Ni3Cu3Sb2 [Pmm2] was studied in PET-OMat-S (machine-learned potential) (remark: without LO-TO splitting), where its highest Γ-point phonon frequency equals 228 cm^-1. Within WC, N2 Ti1 Zr1 [P-6m2] (starting from the P3m1 structure) is found to have a calculated E_g of 0.00 eV. Within PBE, Cd1 O2 Zn1 [R3m] ((11-20)-plane biaxial strain: +0.5%) is found to have a strain energy per atom of 0.315 meV per atom and a mean biaxial stress (tension positive) of 0.800 GPa. Within PBEsol, chalcopyrite CuGaSe2 [I-42d] is found to have a lowest optical phonon frequency at Γ (imaginary shown as negative) of 63.83 cm^-1. Within r²SCAN, Mo3 Ni1 Ti2 [Cm] is found to have a N(E) within ~0.2 eV of E_F of 1.095 states/eV per atom. Pd2Ni2GeSi3 [Pm] was studied in PBEsol, where its volume equals 13.6 Å3/atom. Within PW91, Al1 Ga2 N3 [P3m1] (ordered, space group P3m1, 33% unlike pairs) is found to have a calculated minimum vertical band gap of 2.484 eV. In experiments on Al1 Ga2 N3 (alloy, P63mc), the band gap is 4.09 eV (film, photoluminescence peak). Within GW (G0W0 from PBEsol), As2 Ca2 Zn1 [I4/mmm] is found to have a calculated minimum vertical band gap of 1.632 eV. Within PET-OMAD-S+D3(BJ) (machine-learned potential), Mo1 Se4 W1 [Pmmn] (uniaxially strained by -4.5% along [001]) is found to have a lowest optical phonon frequency at Γ (imaginary shown as negative) of 28.85 cm^-1. Within PBE, Ba2 Nb1 O6 Zr1 [Fm-3m] is found to have a formation energy from the elements of -3.05 eV atom⁻¹. Within PBE, Bi1 Na2 Nb1 O6 [R-3] (at 2 GPa) is found to have a volume of 12.7 Å3/atom. Within r²SCAN, Cd8 S3 Se5 [C2/m] is found to have an average of the 6 shortest interatomic distances from the Cd site of 2.805 Å.